Calculated properties

Q: What does PET-OMat-S (machine-learned potential) give for Sr2Mg2PdPtSi4 [C222] (+2.25% biaxial strain in the (100) plane)?
A: The lowest optical phonon at the zone centre (negative if imaginary) is 72.69 cm⁻¹.

Task: estimate the DFT (r2SCAN) result for AsLa4PSb2 [P2/m, monoclinic] (+1% uniaxial deformation along [001], cell otherwise fixed).
Answer: lowest optical phonon at the zone centre (negative if imaginary) 69.70 cm⁻¹

Q: What does DFT (r2SCAN) give for AgAu4Ba2Cd2Zn [C222, orthorhombic] (remark: doubtful)?
A: The density of states within about 0.2 eV of the Fermi level is 0.379 states/eV per atom.

Task: estimate the DFT (r2SCAN) result for O3SiZn [Ibam, orthorhombic].
Answer: calculated band gap 4.04 eV

Task: estimate the DFT (r2SCAN) result for C3GeHf4 [Pm-3m, cubic].
Answer: volume 14.3 Å³/atom

Task: estimate the hybrid DFT (HSE06) result for BeZn2SeTe2 [P63mc].
Answer: calculated band gap 1.79 eV

Q: What does PBEsol0 give for BiGaMg2O6 [R3, rhombohedral] ((10-10)-plane biaxial strain: -4.5%)?
A: The volume is 10.1 Å³/atom.

Task: estimate the PET-OMat-S (machine-learned potential) result for Cl6GeKTl [F-43m, cubic].
Answer: formation energy -1.33 eV/atom

Task: estimate the HSE12s result for GeSi5 [Imm2, orthorhombic] (pressurized to 6 GPa).
Answer: calculated smallest direct gap 1.519 eV

Task: estimate the DFT (r2SCAN) result for AgAsF4 [P4/mmm, tetragonal] (remark: doubtful).
Answer: hole mass (harmonic mean over directions) 6.540 m_e

Q: What does DFT (PBEsol) give for C2InPdTi4 [P-6m2, hexagonal]?
A: The lowest optical phonon at the zone centre (negative if imaginary) is 58.19 cm⁻¹, the resistivity from phonons at 300 K (in the basal plane) is 38.64 μΩ cm, the resistivity from phonons at 300 K (along c) is 146.8 μΩ cm, the electron-phonon coupling constant λ is 0.705 and the electrons' mean free path at 300 K is 3.646 nm.

Task: estimate the DFT (PBEsol) result for AgAlTe2 [I-42d, tetragonal] ([110] axis strained uniaxially by +1.6%).
Answer: volume 30.0 Å³/atom
Experiment gives unstrained AgAlTe2 (I-42d) a volume of 29.31 Å³/atom (diffraction).